[DFT-PBEsol] SnSi3CGe3 (Cm): volume = 19.4 Å³/atom
[PET-MAD-S 1.6 (machine-learned potential)] rhombohedral ordered W0.5Mo0.5B2 (R3m): volume = 9.1 Å³/atom
[PET-MAD-S 1.6 (machine-learned potential)] ε-FeSi-type NiSi: volume = 11.2 Å³/atom; vs measured: NiSi (Pnma): volume = 12.09 Å³/atom (diffraction)
[GFN1-xTB (tight binding)] tetragonal ordered Ga0.8Al0.2As (I-4): volume = 23.5 Å³/atom
[DFT-PBE] monoclinic ordered NbAs0.5P0.5 (Pc): volume = 16.9 Å³/atom
[DFT (LDA)] cubic ordered Si0.625Ge0.375 (P-43m): volume = 20.3 Å³/atom
[MACE-MPA-0 (machine-learned potential)] rhombohedral WTiC2 (R-3m): volume = 10.2 Å³/atom
[SevenNet-l3i5 (machine-learned potential)] In5GaAl2P6As2 (Cm): volume = 24.9 Å³/atom
[DFT-PBEsol] rhombohedral Cs2HF (R-3m): volume = 28.3 Å³/atom
[DFT-PBEsol] spinel Y2MgS4: volume = 24.1 Å³/atom
[EAM (force field)] D019 MoCo3: volume = 12.2 Å³/atom; vs measured: volume = 11.69 Å³/atom (diffraction)
[DFT (r2SCAN)] Ba2BiPbO6 (C2/m): volume = 16.2 Å³/atom
[DFT (r2SCAN)] cubic ordered Na0.25Li0.75Cl (Pm-3m): volume = 18.1 Å³/atom
[DFT-PBEsol] CuPt-ordered Ga2PAs (R3m): volume = 21.3 Å³/atom
[PET-OMat-S (machine-learned potential)] In2GaTe2S2 (Pm): volume = 30.3 Å³/atom
[LDA+U] triclinic Sn3ZnO4 (P-1): volume = 16.4 Å³/atom
[DFT (r2SCAN)] monoclinic Mo2CoS4 (C2/m): volume = 15.2 Å³/atom; vs measured: volume = 15.82 Å³/atom (diffraction)
[DFT-PBEsol] hexagonal GaP: volume = 20.1 Å³/atom; vs measured: GaP (F-43m): volume = 20.24 Å³/atom (diffraction)
[PET-OMat-S (machine-learned potential)] monoclinic Ta4WC5 (C2/m): volume = 11.1 Å³/atom
[MACE-MPA-0 (machine-learned potential)] TiAlO3 (R3c): volume = 9.6 Å³/atom
[DFT (LDA)] rhombohedral InGaNSb (R3m): volume = 21.0 Å³/atom
[PET-MAD-S 1.6 (machine-learned potential)] rhombohedral K4BePAs (R3m): volume = 32.9 Å³/atom
[MACE-MPA-0 (machine-learned potential)] PbSO3 (P21/m): volume = 15.8 Å³/atom; vs measured: volume = 14.77 Å³/atom (diffraction)
[optB88-vdW] monoclinic LaYC2I2 (Cm): volume = 26.9 Å³/atom